compound; space group; case; functional; remark; result; lab value
tetragonal barium cobalt gold nitride (Ba2CoAuN); P4/mmm; -; PBEsol+DMFT; -; "largest long-lived d-shell local moment in the paramagnetic state 1.193 μ_B; largest instantaneous d-shell magnetic moment 1.845 μ_B; quasiparticle mass enhancement factor m*/mb 3.103"; -
monoclinic K2ScSbTe3S; Pm; -2.4% uniaxial deformation along [001]; HSEsol; -; computed bandgap energy 1.9 eV; -
tetragonal hafnium zirconium ruthenium antimonide (HfZrRu2Sb2); P-4m2; -; DFT-PBEsol; -; "DOS within ~0.2 eV of EF 1.307 states/eV per atom; shear modulus (VRH average) 49.69 GPa; Hill Young's modulus EH 134.5 GPa; elastic constant C11 216.8 GPa; elastic constant C12 128.4 GPa; elastic constant C13 114.1 GPa"; -
cubic magnesium nickel oxide (Mg3NiO4); Pm-3m; +3% uniaxial deformation along [110]; DD-RSH-CAM; -; maximum local spin moment 1.821 μ_B; -
rhombohedral scandium thallium sulfide (ScTlS2); R-3m; -; PET-MAD-S 1.6 (machine-learned potential); -; ΔEf -1.6 eV/atom; -
trigonal TiSi5C6; P3m1; -; GFN1-xTB (tight binding); -; bulk modulus B0 194 GPa; -
Hg3Be2Se5; R3m; -; SevenNet-0 (machine-learned potential); -; "shear modulus (VRH average) 12.13 GPa; Hill Young's modulus EH 33.77 GPa; elastic constant C11 63.02 GPa; elastic constant C12 44.19 GPa; elastic constant C13 39.83 GPa; elastic constant C33 107.5 GPa"; -
orthorhombic In2SSe2; Imm2; -; PET-OMat-S (machine-learned potential); -; cell volume per atom 30 Å3/atom; -
rhombohedral scandium rubidium oxide (ScRbO2); R-3m; -; DFT-PBEsol; -; cell volume per atom 14 Å3/atom; ScRbO2 (P63/mmc): volume = 14.63 Å³/atom (diffraction)
tetragonal intermetallic PdCuAl2; P4/mmm; -; DFT-PBEsol; -; bulk modulus B0 153 GPa; -
orthorhombic tantalum titanium molybdenum phosphide (TaTi2MoP4); Pmm2; -; DFT-PBEsol; -; bulk modulus B0 178 GPa; -
NiSiO3; R-3; -0.75% uniaxial strain along [0001]; MACE-MPA-0 (machine-learned potential); -; cell volume per atom 9 Å3/atom; -
rhombohedral Zr3Si4C7; R3m; -; vdW-DF3-opt2; -; ΔEf -0.1 eV/atom; -
CsAgC2; P42/mmc; -; r2SCAN+D3(BJ); -; ΔEf 0.3 eV/atom; -
tetragonal intermetallic AlPd2; I4/mmm; -; r2SCAN+SOC; -; "DOS within ~0.2 eV of EF 0.348 states/eV per atom; average Fermi velocity 7.409 10⁵ m/s"; -
rhombohedral LaFBrI; R3m; -; SevenNet-l3i5+D3(BJ) (machine-learned potential); -; ΔEf -2.8 eV/atom; -
tetragonal intermetallic LaZr2Ir2; I4/mmm; -; DFT-PBEsol; -; cell volume per atom 22 Å3/atom; -
trigonal ZrSiC2; P3m1; under an applied pressure of 7.5 GPa; DFT-r2SCAN; doubtful: two programs disagree under PBEsol; phonon thermal conductivity along the c-axis at room temperature 26.76 W/(m·K); -
monoclinic yttrium orthoniobate; C2/m; -; HISS; doubtful; directionally averaged hole effective mass (harmonic mean) 7.458 m0; -
triclinic Ag2VAsO6; P-1; -; DFT-PBEsol; doubtful; total (electronic + ionic) dielectric constant 15; -
tetragonal manganese platinum germanide (Mn2PtGe); P4/mmm; -3.6% uniaxial deformation along [100]; DFT-PBEsol; -; cell volume per atom 13 Å3/atom; -
tetragonal Rb2CaCl2Br2; I4/mmm; -; DFT-r2SCAN; -; electron effective mass 0.40 m0; -
trigonal Ac2AsH2Br; P-3m1; -; DFT-PBEsol; doubtful; total (electronic + ionic) dielectric constant 16; -
Mg2TiO4; P-3m1; -; DFT-r2SCAN; -; cell volume per atom 11 Å3/atom; -
orthorhombic iron nickel boride (FeNi3B2); Fmm2; -; HISS; not the ground state; "DOS within ~0.2 eV of EF 0.249 states/eV per atom; spin polarisation in the vicinity of the Fermi level -35.67 %; maximum local spin moment 3.220 μ_B"; -
trigonal dititanium nitride; P-3m1; -; DFT-PBEsol; without LO-TO splitting; highest Γ-point phonon frequency 593 1/cm; -
Re3S5Te; Cm; -; r2SCAN+D3(BJ); -; "DOS within ~0.4 eV of EF 0.458 states/eV per atom; highest Γ-point phonon frequency of the simulation cell 401.2 1/cm"; -
rhombohedral tin germanide (SnGe9); R3m; -; MVS; -; computed bandgap energy 0.5 eV; Ge0.9Sn0.1 (alloy, Fd-3m): smallest direct gap = 0.53 eV (film, 59 nm, 82 K, photovoltage spectroscopy)
monoclinic AlInGa4P4Sb2; C2; -; DFT-PBEsol; -; cell volume per atom 24 Å3/atom; -
monoclinic Y2Ag2Se3S; Cm; under an applied pressure of 2 GPa; DFT-r2SCAN; -; "a-axis length 14.90 Å; cell length b 4.124 Å; lattice parameter c 7.029 Å; D_calc 5.636 g/cm³; average distance from each atom to its closest neighbor 2.618 Å; shortest bond length from Y to its first coordination sphere 2.740 Å"; -
Y2CrN; R-3m; -; MS-B86bl; -; ΔEf -0.5 eV/atom; -
tetragonal intermetallic Pd6Au2CdAg3; I4mm; -; DFT-r2SCAN; -; ΔEf -0.2 eV/atom; -